{"compound": "SnV4Ge5", "space_group": "I-4", "method": "PET-OMAD-S (machine-learned potential)", "remark": "without LO-TO splitting", "highest-frequency Γ mode without LO–TO splitting [cm-1]": 319}
{"compound": "MgO", "space_group": "Fm-3m", "system": "+1.5% biaxial strain in the (111) plane", "method": "r²SCAN", "E(ε) − E(0) [meV atom⁻¹]": 5.264, "average of the two in-plane principal stresses (tension taken as positive) [GPa]": 5.893}
{"compound": "MgCdGa", "space_group": "I-4m2", "method": "PBEsol", "ΔE_f [eV per atom]": 0.1}
{"compound": "HfZrS4", "space_group": "P-3m1", "system": "+1.5% biaxial strain in the (0001) plane", "method": "LDA", "lowest Γ-point phonon frequency excluding acoustic modes (imaginary reported as negative) [cm-1]": 30.00}
{"compound": "Ta3Mo2CrN6", "space_group": "C2/m", "system": "(001)-plane biaxial strain: -2.25%", "method": "PBE", "lattice parameter along the a axis [Å]": 14.51, "unit cell dimension b [Å]": 2.836, "cell length c [Å]": 5.761, "theoretical density [g/cm^3]": 12.20, "mean distance to the closest neighbouring atom [Å]": 2.143, "shortest N nearest-neighbour distance [Å]": 2.112}
{"compound": "SrMn3Cr4O12", "space_group": "Im-3", "method": "PBE+U", "maximum site-projected spin moment [μB]": 3.960}
{"compound": "K2SeBr6", "space_group": "Fm-3m", "method": "SCAN", "remark": "doubtful: it includes the strain energy of another functional's geometry", "ΔE_f [eV per atom]": -1.1}
{"compound": "AgVTe2", "space_group": "R-3m", "method": "SCAN", "remark": "not the ground state", "net magnetic moment μ [μB per atom]": 0.5}
{"compound": "21R-SiC", "system": "(0001)-plane biaxial strain: +2.4%", "method": "PBE", "V/N [Å^3/atom]": 11, "measured": "unstrained SiC (P3m1): volume = 10.33 Å³/atom (diffraction)"}
{"compound": "SiGe", "space_group": "P-6m2", "method": "PET-OMat-S (machine-learned potential)", "lowest Γ-point phonon frequency excluding acoustic modes (imaginary reported as negative) [cm-1]": 75.88}
{"compound": "GaAlN2", "space_group": "P3m1", "system": "ε_[11-20] = +2%, uniaxial", "method": "GW (G₀W₀@PBEsol)", "calculated min. direct gap [eV]": 4.172}
{"compound": "Mn2CuCdSb2", "space_group": "R3m", "method": "PET-OMat-S (machine-learned potential)", "lowest Γ-point phonon frequency excluding acoustic modes (imaginary reported as negative) [cm-1]": 52.22}
{"compound": "CaPbHfTiO6", "space_group": "Pm", "system": "at 6 GPa", "method": "optB88-vdW", "remark": "doubtful", "electron effective mass m* [m₀]": 1.01}
{"compound": "In3Al2As5", "space_group": "Imm2", "method": "PBE", "direction-averaged hole mass m_h (harmonic mean) [m₀]": 0.090}
{"compound": "Fe2Ni", "space_group": "Fd-3m", "method": "PBEsol", "ΔE_f [eV per atom]": 0.2}
{"compound": "CsTiSSe", "space_group": "Pmm2", "method": "r²SCAN", "electronic DOS in a window of about ±0.2 eV centered on the Fermi energy [states/eV per atom]": 0.267, "⟨v_F⟩ [10⁵ m/s]": 1.133, "spin polarization P close to the Fermi level [%]": 98.80, "maximum site-projected spin moment [μB]": 0.783}
{"compound": "NbReB4", "space_group": "P-6m2", "method": "SevenNet-l3i5 (machine-learned potential)", "ΔE_f [eV per atom]": -0.3}
{"compound": "PbGeC2", "space_group": "P-4m2", "system": "uniaxial ε_[110] = +2%, ε_⊥ = 0", "method": "PBE+D3", "E(ε) − E(0) [meV atom⁻¹]": 4.005, "uniaxial stress (tension positive) [GPa]": 4.231}
{"compound": "Ga2AlP2As", "space_group": "P3m1", "system": "ε_[1-100] = -2%, uniaxial", "method": "GW (G₀W₀@PBE)", "calculated VBM–CBM gap [eV]": 1.8}
{"compound": "rhombohedral KNbO3", "space_group": "R3m", "system": "+2% biaxial strain in the (0001) plane", "method": "LDA", "E(ε) − E(0) [meV atom⁻¹]": 9.595, "average of the two in-plane principal stresses (tension taken as positive) [GPa]": 6.004}
{"compound": "NbSe2", "system": "isolated sheet", "method": "r²SCAN", "lowest Γ-point phonon frequency excluding acoustic modes (imaginary reported as negative) [cm-1]": 128.5}
{"compound": "Tl4Ga4Se6TeS", "space_group": "Amm2", "method": "PET-MAD-S 1.6 (machine-learned potential)", "remark": "without LO-TO splitting", "highest-frequency Γ mode without LO–TO splitting [cm-1]": 324}
{"compound": "Cu2NiAl", "space_group": "Fm-3m", "method": "RPBE", "calculated VBM–CBM gap [eV]": 0.0}
{"compound": "PdGe", "space_group": "P63/mmc", "method": "LDA", "electronic DOS in a window of about ±0.2 eV centered on the Fermi energy [states/eV per atom]": 0.506, "⟨v_F⟩ [10⁵ m/s]": 7.169}